First-principles data

Q: What does AM05 give for AuAlTi₂O₆ (P4/mmm) (remark: doubtful: the average over energy may be far from the value at the Fermi level itself, and can even change the other way)?
A: The mean density of states in a window of roughly ±0.2 eV centred on EF is 0.224 states/eV per atom.

Task: estimate the LDA result for Sc₄CoCu₂Ga (R3̄m).
Answer: mean density of states in a window of roughly ±0.2 eV centred on EF 0.644 states/eV per atom

Q: What does MS-B86bl give for Zr6Ge2N (P-31m) (-2% biaxial strain in the (11-20) plane)?
A: The mean density of states in a window of roughly ±0.2 eV centred on EF is 0.710 states/eV per atom.

Task: estimate the PBEsol result for Pd₂Pt₂Ni₃ (Cmmm).
Answer: mean density of states in a window of roughly ±0.2 eV centred on EF 1.576 states/eV per atom, spin polarisation in the vicinity of the Fermi level -46.96 % and highest spin magnetic moment among all atomic sites 0.743 μB

Q: What does r2SCAN give for VCr₂Mn₃ (P4/mmm) (sheared by +1.12% between the [001] and [110] axes)?
A: The mean density of states in a window of roughly ±0.2 eV centred on EF is 1.219 states/eV per atom, the energy relative to the unstrained structure is 0.541 meV atom⁻¹ and the stress in shear is 1.337 GPa.

Q: What does PBEsol give for IrCu₃Al₄ (P4/mmm)?
A: The mean density of states in a window of roughly ±0.2 eV centred on EF is 0.341 states/eV per atom.

Q: What does mBEEF give for Nb₂V₃Mo (R3̄m) (under biaxial strain of -2% in the (0001) plane) (remark: doubtful: the average over energy may be far from the value at the Fermi level itself, and can even change the other way)?
A: The mean density of states in a window of roughly ±0.2 eV centred on EF is 0.720 states/eV per atom.

Task: estimate the MVS result for L12 Pt3Sn (Pm-3m).
Answer: mean density of states in a window of roughly ±0.2 eV centred on EF 0.284 states/eV per atom and average vF 3.249 10⁵ m/s

Q: What does PBEsol+SOC give for HfGaIr₂ (Fm3̄m) (constrained to the HfMnIr₂ lattice)?
A: The mean density of states in a window of roughly ±0.2 eV centred on EF is 0.911 states/eV per atom.

Q: What does LDA give for InNi₄Ga₃ (R3̄m) (uniaxially strained by +4.5% along [112̄0])?
A: The mean density of states in a window of roughly ±0.2 eV centred on EF is 0.443 states/eV per atom.

Task: estimate the GAM result for TiCoCuZn (F4̄3m).
Answer: mean density of states in a window of roughly ±0.2 eV centred on EF 0.862 states/eV per atom, average vF 2.860 10⁵ m/s, spin polarisation in the vicinity of the Fermi level -5.93 % and highest spin magnetic moment among all atomic sites 1.125 μB

Task: estimate the PBEsol+SOC result for UCo₂Ge₂ (I4/mmm) (under biaxial strain of +2.4% in the (001) plane) (remark: doubtful: the cells may be in different spin or electronic states, so their differences needn't come from the stated change).
Answer: mean density of states in a window of roughly ±0.2 eV centred on EF 1.342 states/eV per atom, highest spin magnetic moment among all atomic sites 1.222 μB and largest orbital moment magnitude on any atom 1.985 μB

Task: estimate the PBEsol+SOC result for AlB2-type TaB₂ (under biaxial strain of +1.5% in the (101̄0) plane).
Answer: mean density of states in a window of roughly ±0.2 eV centred on EF 0.350 states/eV per atom and average vF 8.234 10⁵ m/s

Task: estimate the LAK result for Mn2CoSn (F-43m).
Answer: mean density of states in a window of roughly ±0.2 eV centred on EF 0.158 states/eV per atom, average vF 10.51 10⁵ m/s, spin polarisation in the vicinity of the Fermi level 94.91 % and highest spin magnetic moment among all atomic sites 3.838 μB

Q: What does PBEsol give for Cr3Rh4 (I4/mmm) (-3% biaxial strain in the (001) plane)?
A: The mean density of states in a window of roughly ±0.2 eV centred on EF is 0.951 states/eV per atom, the energy relative to the unstrained structure is 34.97 meV atom⁻¹ and the average in-plane stress (tensile positive) is -15.04 GPa.

Q: What does PBEsol give for VSnGe (P3112)?
A: The mean density of states in a window of roughly ±0.2 eV centred on EF is 0.705 states/eV per atom, the spin polarisation in the vicinity of the Fermi level is 16.24 % and the highest spin magnetic moment among all atomic sites is 0.270 μB.

Q: What does PBEsol give for UAsTe (I4/mmm)?
A: The mean density of states in a window of roughly ±0.2 eV centred on EF is 2.397 states/eV per atom, the spin polarisation in the vicinity of the Fermi level is 82.48 % and the highest spin magnetic moment among all atomic sites is 1.791 μB.
In the lab, UAsTe (I4/mmm) shows an ordered moment of 1.59 μB (for U, at liquid helium temperature, by neutron diffraction).

Q: What does r²SCAN+rVV10 give for Pt₃Pd₄ (R3) (constrained to the Pt₃Ni₄ lattice)?
A: The mean density of states in a window of roughly ±0.2 eV centred on EF is 1.438 states/eV per atom.

Task: estimate the SCAN result for Ni₃Ag₂In (C2).
Answer: mean density of states in a window of roughly ±0.2 eV centred on EF 0.811 states/eV per atom

Task: estimate the PBEsol result for W₂NbGe₂ (P4/mbm).
Answer: mean density of states in a window of roughly ±0.2 eV centred on EF 0.708 states/eV per atom, Hill shear modulus 72.03 GPa, isotropic Young's modulus in the Voigt–Reuss–Hill (VRH) scheme 194.5 GPa, elastic tensor component C11 267.0 GPa, elastic tensor component C12 189.6 GPa and elastic tensor component C13 186.3 GPa

Task: estimate the rSCAN result for Pd₇PbP₂ (I4/mmm) (remark: doubtful).
Answer: mean density of states in a window of roughly ±0.2 eV centred on EF 0.405 states/eV per atom

Q: What does r2SCAN give for Co₄Al₃Ni₃ (P3m1)?
A: The mean density of states in a window of roughly ±0.2 eV centred on EF is 0.573 states/eV per atom, the spin polarisation in the vicinity of the Fermi level is -43.89 % and the highest spin magnetic moment among all atomic sites is 2.001 μB.

Q: What does MS-B86bl give for Zr₂NbSb (P4/mmm)?
A: The mean density of states in a window of roughly ±0.2 eV centred on EF is 0.607 states/eV per atom and the average vF is 4.066 10⁵ m/s.

Q: What does HISS give for Ti₄SnSiC₂ (P6̄m2)?
A: The mean density of states in a window of roughly ±0.2 eV centred on EF is 0.307 states/eV per atom.

Task: estimate the PBEsol result for Sc2MnCuSi4 (Amm2).
Answer: mean density of states in a window of roughly ±0.2 eV centred on EF 0.499 states/eV per atom

Task: estimate the PBEsol result for NpPt (Cmcm) (under biaxial strain of +2% in the (001) plane).
Answer: mean density of states in a window of roughly ±0.2 eV centred on EF 3.926 states/eV per atom, average vF 0.994 10⁵ m/s, spin polarisation in the vicinity of the Fermi level 84.85 %, highest spin magnetic moment among all atomic sites 3.397 μB and average in-plane stress (tensile positive) 1.700 GPa

Q: What does PBEsol give for ZrTiNi₂Ge₄ (P4mm)?
A: The mean density of states in a window of roughly ±0.2 eV centred on EF is 0.687 states/eV per atom.

Task: estimate the vdW-DF2 result for AgInS2 (R-3m).
Answer: mean density of states in a window of roughly ±0.2 eV centred on EF 0.171 states/eV per atom and average vF 2.607 10⁵ m/s

Task: estimate the HSE12 result for IrNi₆Cu (P4/mmm).
Answer: mean density of states in a window of roughly ±0.2 eV centred on EF 0.203 states/eV per atom, spin polarisation in the vicinity of the Fermi level 0.05 % and highest spin magnetic moment among all atomic sites 1.049 μB

Q: What does BEEF-vdW give for Ti3Nb3Ge4 (Amm2) (-1% biaxial strain in the (001) plane)?
A: The mean density of states in a window of roughly ±0.2 eV centred on EF is 0.418 states/eV per atom, the energy relative to the unstrained structure is 3.105 meV atom⁻¹ and the average in-plane stress (tensile positive) is -2.947 GPa.

Task: estimate the r2SCAN result for MnCo2In3 (P4/mmm).
Answer: mean density of states in a window of roughly ±0.2 eV centred on EF 0.684 states/eV per atom, spin polarisation in the vicinity of the Fermi level -51.55 %, Hill shear modulus 43.88 GPa, isotropic Young's modulus in the Voigt–Reuss–Hill (VRH) scheme 110.8 GPa, elastic tensor component C11 119.2 GPa and elastic tensor component C12 69.13 GPa

Q: What does PBEsol give for Si₄GeSn₃ (P3m1) (ε_biax = +1.6% in the (0001) plane, all other strains zero)?
A: The mean density of states in a window of roughly ±0.2 eV centred on EF is 0.037 states/eV per atom, the energy relative to the unstrained structure is 6.152 meV atom⁻¹ and the average in-plane stress (tensile positive) is 2.406 GPa.